rock-salt MnS (space group Fm-3m), on the lattice of CdS
functional: PBE+SOC
electronic density of states near the Fermi level (within about 0.2 eV): 0.281 states/eV per atom
⟨v_F⟩: 3.359 10⁵ m/s
highest spin magnetic moment among all atomic sites: 4.462 Bohr magnetons
measured: unstrained MnS (α, Fm-3m): ordered moment = 5 μB (for Mn, low temperature, neutron diffraction)

CuSbCl2I2 (space group P3m1), at 1 GPa
functional: PBE+D3(BJ)
cell volume per atom: 26.9 Å³/atom

Bi2MnSe2Te2 (space group No. 160), +2% biaxial strain in (0001), no Poisson relaxation
functional: PBE+D3(BJ)
average distance from each atom to its closest neighbor: 2.894 Å
shortest center-to-vertex distance in the Bi coordination polyhedron: 2.886 Å
maximum first-shell Bi–neighbour separation r_max: 3.248 Å

RuCo2Ni2Si10 (space group R3m), +3.6% biaxial strain in the (0001) plane
functional: PBEsol
strain along the (0001) plane normal: -2.891 %

InS (space group No. 160)
functional: LDA
computed band gap: 0.66 eV
measured: InS (β, orthorhombic, Pnnm): band gap = 2.07 eV (indirect)

GeHfO8SiTi (space group No. 44)
functional: PBE
hole eff. mass (directional harmonic avg.): 1.700 m0

CdGa4Se8Zn (space group No. 5), in the ZnCdAl4Se8 lattice
functional: r2SCAN+rVV10
hole eff. mass (directional harmonic avg.): 0.364 m0

B2 YZn
functional: PBEsol
volumetric mass density: 5.872 g/cm^3
average distance from each atom to its closest neighbor: 3.049 Å
lattice parameter a: 3.520 Å
mean distance d_avg of the 8 nearest atoms from the Y site: 3.049 Å
measured: a = 3.577 Å

AsGaP2S6 (space group No. 146)
functional: LDA
CBM effective mass: 0.97 m0

BaPbZr2O6 (space group Pmm2)
functional: HSE06@PBE
computed minimum vertical band gap: 4.909 eV

GeSi11 (space group No. 115)
functional: GFN1-xTB (tight binding)
hole eff. mass (directional harmonic avg.): 0.290 m0

O5Sb2Si (space group No. 36)
functional: PBE0@PBE
computed minimum vertical band gap: 4.679 eV

CrO5P (space group No. 85)
functional: vdW-DF-cx
highest spin magnetic moment among all atomic sites: 0.950 Bohr magnetons

Al8CoNi7 (space group No. 47), (001)-plane biaxial strain: -1%
functional: MACE-MPA-0 (machine-learned potential)
E(ε) − E(0): 1.253 meV/atom
average of the two in-plane principal stresses (tension taken as positive): -1.627 GPa

GeO7SiY2 (space group No. 8), (010)-plane biaxial strain: +0.5%
functional: r2SCAN
computed band gap: 4.97 eV

ordered Sn0.1Si0.9 (space group No. 160)
functional: PET-MAD-S 1.6 (machine-learned potential)
formation energy per atom: 0.07 eV/atom

Ba2YInSe5 (space group Cmc21)
functional: PBEsol
CBM effective mass: 0.20 m0

C2SiW (space group No. 186)
functional: PBE
remark: without LO-TO splitting
ω_max(Γ): 760 1/cm

CoMnNiPt (space group No. 47), +4.5% biaxial strain in (001), no Poisson relaxation
functional: PBE
average distance from each atom to its closest neighbor: 2.679 Å
shortest center-to-vertex distance in the Ni coordination polyhedron: 2.679 Å
maximum first-shell Ni–neighbour separation r_max: 2.725 Å

Ag3Eu (space group No. 225)
functional: PBEsol
magnetic moment per atom: 1.73 μ_B/atom

CMn6NNi2 (space group No. 123)
functional: PBE
formation energy per atom: -0.07 eV/atom

Au2In3Pd (space group No. 156)
functional: PBE
remark: doubtful: it includes the strain energy of another functional's geometry
formation energy per atom: -0.08 eV/atom

CrNbO4 (space group No. 65), under uniaxial strain of +0.75% in the [010] direction
functional: PBE
lattice parameter a: 6.515 Å
b-axis lattice constant: 6.680 Å
unit cell dimension c: 3.048 Å
volumetric mass density: 5.229 g/cm^3
average distance from each atom to its closest neighbor: 1.994 Å
shortest center-to-vertex distance in the Nb coordination polyhedron: 1.987 Å

AgCu5Sn2 (space group Pmm2), +1.6% biaxial strain in the (001) plane, other dimensions held
functional: r2SCAN
average distance from each atom to its closest neighbor: 2.662 Å

CdCu2O4Sn (space group No. 164), (0001)-plane biaxial strain: +1.5%
functional: PBEsol
remark: doubtful: the average over energy may be far from the value at the Fermi level itself, and can even change the other way
electronic density of states near the Fermi level (within about 0.2 eV): 0.439 states/eV per atom

ordered Hg0.5Zn0.5Se (space group No. 156), in the HgZnS2 lattice
functional: LDA
remark: without LO-TO splitting
ω_max(Γ): 278 1/cm

rock-salt CGe (space group No. 225), (001)-plane biaxial strain: -3%
functional: r2SCAN
remark: without LO-TO splitting
ω_max(Γ): 331 1/cm

hexagonal WSi2 (space group P6222), +2% biaxial strain in the (11-20) plane
functional: r2SCAN
remark: without LO-TO splitting
ω_max(Γ): 407 1/cm
measured: WSi2 (I4/mmm): highest zone-centre phonon = 450 cm⁻¹ (film, Raman scattering)

CoNiPt (space group No. 107)
functional: EAM (force field)
bulk modulus K: 193 GPa

BaO6SrTi2 (space group No. 123)
functional: vdW-DF-cx
CBM effective mass: 0.56 m0

HfTi2Cr2N5 (space group R3m)
functional: SevenNet-l3i5 (machine-learned potential)
bulk modulus K: 200 GPa

ordered NiSe0.25Te0.75 (space group No. 164), ordered P-3m1 structure with 50% unlike-atom pairs
functional: PBE
remark: doubtful: the average over energy may be far from the value at the Fermi level itself, and can even change the other way
electronic density of states near the Fermi level (within about 0.4 eV): 0.676 states/eV per atom